DFT results

Q: What does MS2 give for Sc2IrAg (space group P4/mmm, #123)?
A: The computed band gap is 0.00 eV.

Task: estimate the CAM-B3LYP result for NaKF2 (space group R-3m).
Answer: computed band gap 11.29 eV

Task: estimate the GW (G0W0 from PBE) result for Na3Cu2AuC6 (space group C2/m, #12).
Answer: computed band gap 2.05 eV

Q: What does HISS+SOC give for Mo3RhPt2 (space group P4/mmm, #123) (lattice fixed to that of Ta3RhPt2)?
A: The computed band gap is 0.00 eV.

Task: estimate the rev-vdW-DF2 result for inverse spinel magnesium orthostannate (space group Imma, #74).
Answer: computed band gap 2.24 eV

Task: estimate the PBEsol result for W3Co (space group Pm-3n, #223) (lattice fixed to that of V3Co).
Answer: computed band gap 0.00 eV

Q: What does HSE12 give for Al3Sn (space group Pm-3m, #221)?
A: The computed band gap is 0.00 eV.

Q: What does PBE0-1/3 give for Ge3SSeTe (space group Cm, #8) (remark: doubtful: it relaxed to a cell whose proportions differ from the given one's by over 8%)?
A: The computed band gap is 1.55 eV.

Task: estimate the HSE06 result for ScGa2N3 (space group Imm2, #44).
Answer: computed band gap 3.63 eV

Q: What does DD-r2SCANH give for tin(IV) selenide (SnSe2) (space group I-42d, #122)?
A: The computed band gap is 2.55 eV.
When SnSe2 (1T layered hexagonal (trigonal), P-3m1) is measured, the band gap is 1.0 eV (optical absorption).

Task: estimate the MN12-SX result for Al2BAs3 (space group P3m1, #156) (under 1.5 GPa).
Answer: computed band gap 1.27 eV

Q: What does WC give for Pb4CdS3Se2 (space group I4mm, #107)?
A: The computed band gap is 0.19 eV.

Q: What does HSE12s give for Hf4W (space group I4/m, #87)?
A: The computed band gap is 0.00 eV.

Task: estimate the r²SCAN result for NbIr4 (space group I4/m).
Answer: computed band gap 0.00 eV

Task: estimate the MS-PBEl result for Zr2MoAg (space group P4/mmm, #123).
Answer: computed band gap 0.00 eV

Task: estimate the GW (G0W0 from HSE06) result for CsPdO6Br (space group P312, #149).
Answer: computed band gap 4.01 eV